First-principles data

WVO4 (tungsten vanadium oxide) in Cmmm (FM state) was studied in r2SCAN (remark: doubtful: it includes the strain energy of another functional's geometry), where its formation energy per atom equals -2.4 eV atom⁻¹.
Sc2InN3 (scandium indium nitride) in C2/m ([010]–[001] shear strain: +1.8%) was studied in HSE06, where its calculated band gap equals 2.6 eV.
Within PBEsol, YCo2Pb2 in I4/mmm is found to have a crystallographic density Dx of 10.14 g/cm^3, a mean nearest-neighbor separation of 2.684 Å, a unit cell dimension a of 4.335 Å, a c-axis length of 10.82 Å and an average of the 5 shortest interatomic distances from the Pb site of 2.584 Å.
Li2Ca2AsSb in P4mm was studied in PBE, where its atomic volume equals 30 A^3/atom.
TaWMo2Se8 (tantalum tungsten molybdenum selenide) in Pmm2 ([100]–[001] shear strain: +3.38%) was studied in r²SCAN+rVV10 (remark: doubtful), where its density of states within about 0.4 eV of the Fermi energy equals 0.258 states/eV per atom.
HfVO4 in Pmc21 was studied in PBE, where its density of states within about 0.4 eV of the Fermi energy equals 0.188 states/eV per atom, its spin polarization near the Fermi level equals 88.18 % and its maximum spin magnetic moment on a single atom equals 1.144 Bohr magnetons.
intermetallic MnFe2 in Fmmm (biaxially strained by -4.5% in the (001) plane) was studied in PBE, where its magnetization M equals 1.6 μ_B/atom.
Cs2TiCl6 (cesium titanium chloride) in Fm-3m was studied in PBE, where its calculated band gap equals 2.3 eV. Experiment gives Cs2TiCl6 (Fm-3m) an optical gap of 2.54 eV (film, optical absorption onset).
WMo3S3Te5 in Pm (external pressure of 3 GPa) was studied in PBE0@PBE, where its calculated minimum direct band gap equals 2.050 eV.
WReSe3Te in P3m1 was studied in PBE+D3(BJ), where its crystallographic density Dx equals 9.972 g/cm^3, its mean nearest-neighbor separation equals 2.558 Å, its unit cell dimension a equals 3.278 Å, its c-axis length equals 13.15 Å and its average of the 6 shortest interatomic distances from the Re site equals 2.624 Å.
ZrTaVSi6 (zirconium tantalum vanadium silicide) in P2 (uniaxial [010] strain of +0.75%) was studied in r2SCAN, where its distance from vanadium to the furthest atom in its first coordination sphere equals 2.844 Å and its average transverse strain equals -0.122 %.
Within RPBE, intermetallic CuSn in P6/mmm (biaxially strained by +2.4% in the (0001) plane) is found to have a density of states within about 0.2 eV of the Fermi energy of 0.435 states/eV per atom, a total energy per atom referenced to zero strain of 5.892 meV per atom and a mean in-plane stress σ∥ (positive = tensile) of 1.665 GPa.
rutile NbO2 in P4_2/mnm was studied in PBE, where its formation energy per atom equals -2.5 eV atom⁻¹. As measured, it has a formation enthalpy of -797 kJ/mol (rutile type).
Within LDA, SiSn in R-3m is found to have an atomic volume of 26 A^3/atom.
Hf5CN4 in R-3m was studied in PET-OMat-S (machine-learned potential), where its wavenumber of the lowest-lying optical phonon at the Brillouin zone centre (negative if imaginary) equals 74.32 cm⁻¹.
Ge3C2 in Cm (biaxially strained by +1.5% in the (001) plane) was studied in GFN1-xTB (tight binding) (remark: doubtful: it relaxed to a cell whose proportions differ from the given one's by over 8%), where its density of states within about 0.2 eV of the Fermi energy equals 0.161 states/eV per atom, its total energy per atom referenced to zero strain equals 2.942 meV per atom and its mean in-plane stress σ∥ (positive = tensile) equals 1.997 GPa.
Fe4Pt3Pd in Cmmm (-0.5% biaxial strain in the (010) plane) was studied in PBE, where its magnetization M equals 1.6 μ_B/atom.
intermetallic Ca3Mg3Gd2 in R-3m was studied in PET-OMat-S (machine-learned potential), where its atomic volume equals 32 A^3/atom.
HfGe2TiO8 in Pmm2 (uniaxial [010] strain of +3%, laterally clamped) was studied in PBE+D3(BJ), where its mean nearest-neighbor separation equals 1.903 Å, its shortest bond length from O to its first coordination sphere equals 1.814 Å and its distance from oxygen to the furthest atom in its first coordination sphere equals 2.234 Å.
Within optB88-vdW, Hf4Pt3NiGe4 (hafnium platinum nickel germanide) in R3m (in the Ti4Pt3NiGe4 lattice) is found to have a CBM effective mass of 1.17 m_e.
intermetallic MgNb3 in Pm-3m was studied in PET-OMAD-S (machine-learned potential), where its atomic volume equals 18 A^3/atom.
In2ClI in Amm2 was studied in SCAN, where its calculated band gap equals 1.3 eV.
Chevrel-phase Mo6TlS8 was studied in vdW-DF-cx, where its atomic volume equals 19 A^3/atom.
CdMnSe2 (cadmium manganese selenide) in Cm (uniaxial [001] strain of +2.25%, laterally clamped) was studied in PBEsol, where its mean nearest-neighbor separation equals 2.537 Å, its shortest bond length from Cd to its first coordination sphere equals 2.627 Å and its distance from cadmium to the furthest atom in its first coordination sphere equals 2.662 Å.
Ba2ZrMnO6 in P4/mmm was studied in BLYP (remark: not the ground state), where its DOS at EF equals 0.135 states/eV per atom, its spin polarization near the Fermi level equals 99.96 % and its maximum spin magnetic moment on a single atom equals 2.678 Bohr magnetons.
Within PBEsol, La2NiZrO6 (lanthanum nickel zirconium oxide) in P4/mmm is found to have an atomic volume of 13 A^3/atom.
Within PBE+U, AgTl2CrF6 in Fm-3m is found to have a formation energy per atom of -2.3 eV atom⁻¹.
Ti4NbN5 (titanium niobium nitride) in Immm was studied in PBEsol, where its calculated band gap equals 0.0 eV.
Mg4As2Se in P-6m2 was studied in PBEsol+SOC, where its CBM effective mass equals 0.11 m_e.
Within PBE, TaNb3N4 in C2 (C2 order with 38% unlike pairs) (remark: doubtful: it includes the strain energy of another functional's geometry) is found to have an E − E(C2 order, 50% unlike pairs) of 0.256 meV per atom.
Within rSCAN, β′-AuZn is found to have a density of states within about 0.2 eV of the Fermi energy of 0.214 states/eV per atom.
Within EAM (force field), intermetallic TaW2 in Fmmm (uniaxial [100] strain of +1%) is found to have a total energy per atom referenced to zero strain of 1.432 meV per atom and a uniaxial stress (+ tensile, − compressive) of 2.780 GPa.